Simulation summary

Formula & Space group & Case & Theory & Result & measured \\
\hline
cubic MnAu$_{2}$Ga intermetallic & Fm$\bar{3}$m, cubic & - & LDA & DOS within ~0.2 eV of E$_{F}$ 0.386 states/eV per atom; Fermi velocity averaged over the Fermi surface 7.749 10⁵ m/s; spin polarization near the Fermi level -14.28 %; maximum local spin moment 3.506 μB & - \\
trigonal Nb$_{3}$TiC$_{2}$P$_{2}$ & P3m1, trigonal & - & LDA & DOS within ~0.2 eV of E$_{F}$ 0.270 states/eV per atom & - \\
orthorhombic titanium vanadium tantalum carbide (TiV$_{2}$TaC$_{4}$) & Pmm2, orthorhombic & - & r2SCAN & DOS within ~0.2 eV of E$_{F}$ 0.407 states/eV per atom & - \\
VFe2Si & Fm-3m & at 7.5 GPa & r2SCAN+SOC & DOS within ~0.2 eV of E$_{F}$ 0.776 states/eV per atom; maximum local spin moment 0.642 μB; maximum magnitude of the site-projected orbital moment 0.008 μB & - \\
Ba2Zn3 & Immm & - & mBEEF & DOS within ~0.2 eV of E$_{F}$ 0.621 states/eV per atom & - \\
tetragonal Hf$_{2}$ZrRh intermetallic & P4/mmm, tetragonal & uniaxial strain ∥ [110]: +1.6%, transverse dimensions constant & PBEsol & DOS within ~0.2 eV of E$_{F}$ 0.923 states/eV per atom; Fermi velocity averaged over the Fermi surface 3.512 10⁵ m/s; strain energy E$_{s}$ 3.213 meV per atom; axial stress under uniaxial loading (tensile positive) 3.269 GPa & - \\
orthorhombic Si$_{7}$C & Amm2, orthorhombic & biaxially strained by -1% in the (010) plane & GFN1-xTB (tight binding) & DOS within ~0.2 eV of E$_{F}$ 0.156 states/eV per atom; strain energy E$_{s}$ 2.035 meV per atom; mean in-plane stress σ$_{∥}$ (positive = tensile) -1.573 GPa & - \\
tetragonal TiPt$_{2}$Ag intermetallic & I4/mmm, tetragonal & - & LDA (VWN) & DOS within ~0.2 eV of E$_{F}$ 0.449 states/eV per atom; Fermi velocity averaged over the Fermi surface 4.708 10⁵ m/s & - \\
orthorhombic HfTiW$_{6}$ intermetallic & Cmmm, orthorhombic & - & HSE06 & DOS within ~0.2 eV of E$_{F}$ 0.627 states/eV per atom & - \\
eta-AuSn4 & Ccce & -1.5% uniaxial strain along [100] & LDA & DOS within ~0.2 eV of E$_{F}$ 0.434 states/eV per atom & - \\
orthorhombic Zr$_{3}$Nb$_{3}$Ir$_{2}$ intermetallic & Pmm2, orthorhombic & - & HSE06 & DOS within ~0.2 eV of E$_{F}$ 0.679 states/eV per atom & - \\
trigonal hafnium zirconium tantalum nitride (Hf$_{2}$ZrTaN$_{4}$) & P3m1, trigonal & - & r2SCAN+SOC & DOS within ~0.2 eV of E$_{F}$ 0.335 states/eV per atom & - \\
TiMo7 & P4/mmm & -1% biaxial strain in the (001) plane & N12 & DOS within ~0.2 eV of E$_{F}$ 0.515 states/eV per atom; strain energy E$_{s}$ 5.339 meV per atom; mean in-plane stress σ$_{∥}$ (positive = tensile) -5.330 GPa & - \\
hexagonal scandium zirconium germanide (ScZr$_{2}$Ge$_{6}$) & P6/mmm, hexagonal & - & LAK & DOS within ~0.2 eV of E$_{F}$ 0.507 states/eV per atom & - \\
SrMg6Al2 & P4/mmm & - & HSE06 & DOS within ~0.2 eV of E$_{F}$ 0.311 states/eV per atom & - \\
AlIn2Se2P2 & C2/m & - & HSE06 & DOS within ~0.2 eV of E$_{F}$ 0.238 states/eV per atom & - \\
orthorhombic RuRh$_{2}$ intermetallic & Immm, orthorhombic & - & r2SCAN & DOS within ~0.2 eV of E$_{F}$ 0.901 states/eV per atom; Fermi velocity averaged over the Fermi surface 5.182 10⁵ m/s; Drude plasma energy ħω_p averaged over directions 7.764 eV; orientationally averaged ρλ figure of merit 5.304 10⁻¹⁶ Ω m² & - \\
tetragonal MgAg$_{2}$Cu intermetallic & I4/mmm, tetragonal & (110)-plane biaxial strain: +2.4%, cell clamped out of plane & LDA & DOS within ~0.2 eV of E$_{F}$ 0.293 states/eV per atom; Fermi velocity averaged over the Fermi surface 12.10 10⁵ m/s; strain energy E$_{s}$ 12.35 meV per atom; mean in-plane stress σ$_{∥}$ (positive = tensile) 5.334 GPa & - \\
tetragonal HfZr$_{3}$Au$_{2}$ intermetallic & P4mm, tetragonal & - & HSE06 & DOS within ~0.2 eV of E$_{F}$ 0.313 states/eV per atom; G$_{Hill}$ 57.59 GPa; aggregate Young's modulus Y (VRH) 150.5 GPa; C$_{11}$ 203.6 GPa; C$_{12}$ 78.82 GPa; C$_{13}$ 107.6 GPa & - \\
tetragonal yttrium copper phosphide (YCu$_{3}$P) & P4mm, tetragonal & - & WC & DOS within ~0.2 eV of E$_{F}$ 0.378 states/eV per atom & - \\
SrMg3Cd2 & P6/mmm & - & r2SCAN & DOS within ~0.2 eV of E$_{F}$ 0.489 states/eV per atom; Drude plasma energy ħω_p averaged over directions 5.149 eV; ħω_p,c 5.341 eV; orientationally averaged ρλ figure of merit 14.55 10⁻¹⁶ Ω m²; out-of-plane (c-axis) ρλ product 14.82 10⁻¹⁶ Ω m² & - \\
tetragonal Zr$_{3}$CuZn$_{2}$ intermetallic & P4/mmm, tetragonal & - & r2SCAN & DOS within ~0.2 eV of E$_{F}$ 0.844 states/eV per atom; G$_{Hill}$ 31.07 GPa; aggregate Young's modulus Y (VRH) 85.58 GPa; C$_{11}$ 137.7 GPa; C$_{12}$ 101.4 GPa; C$_{13}$ 108.3 GPa & - \\
cubic BaMgZnAl intermetallic & F$\bar{4}$3m, cubic & 1.5 GPa & WC & DOS within ~0.2 eV of E$_{F}$ 0.455 states/eV per atom; Fermi velocity averaged over the Fermi surface 6.893 10⁵ m/s & - \\
orthorhombic La$_{2}$Pt$_{4}$ZnAg$_{3}$ intermetallic & C222, orthorhombic & biaxially strained by -1% in the (100) plane & HSE06 & DOS within ~0.2 eV of E$_{F}$ 0.281 states/eV per atom; strain energy E$_{s}$ 2.258 meV per atom; mean in-plane stress σ$_{∥}$ (positive = tensile) -1.775 GPa & - \\
tetragonal Ni$_{2}$PdIn intermetallic & P4/mmm, tetragonal & in the Ni$_{2}$AuIn lattice & OFR2 & DOS within ~0.2 eV of E$_{F}$ 0.908 states/eV per atom; spin polarization near the Fermi level -51.15 %; maximum local spin moment 0.305 μB & - \\
TiHf2Ga & P4/mmm & on the lattice of TiNb2Ga & HSE06 & DOS within ~0.2 eV of E$_{F}$ 0.828 states/eV per atom & - \\
Ba3SrN4Br2 & P1 & - & r2SCAN-L & DOS within ~0.2 eV of E$_{F}$ 0.487 states/eV per atom & - \\
hexagonal LaAuZn intermetallic & P$\bar{6}$m2, hexagonal & - & PBEsol & DOS within ~0.2 eV of E$_{F}$ 0.677 states/eV per atom; Fermi velocity averaged over the Fermi surface 4.504 10⁵ m/s & - \\
hexagonal titanium germanide (Ti$_{2}$Ge) & P$\bar{6}$2m, hexagonal & - & r2SCAN & DOS within ~0.2 eV of E$_{F}$ 0.562 states/eV per atom & - \\
β-nickel monoaluminide & - & - & r2SCAN & DOS within ~0.2 eV of E$_{F}$ 0.402 states/eV per atom; Fermi velocity averaged over the Fermi surface 7.181 10⁵ m/s; G$_{Hill}$ 84.63 GPa; aggregate Young's modulus Y (VRH) 220.3 GPa; C$_{11}$ 240.6 GPa; C$_{12}$ 157.3 GPa & shear modulus 71.5 GPa (polycrystal, 295 K), Young's modulus 188 GPa, C11 204.6 GPa (single crystal), C12 143.2 GPa (single crystal) \\
NbPtZn & P-6m2 & - & LDA & DOS within ~0.2 eV of E$_{F}$ 0.404 states/eV per atom; Fermi velocity averaged over the Fermi surface 5.853 10⁵ m/s & - \\
LaZn3Si & I4mm & on the lattice of LaZn3Al & WC & DOS within ~0.2 eV of E$_{F}$ 0.334 states/eV per atom & - \\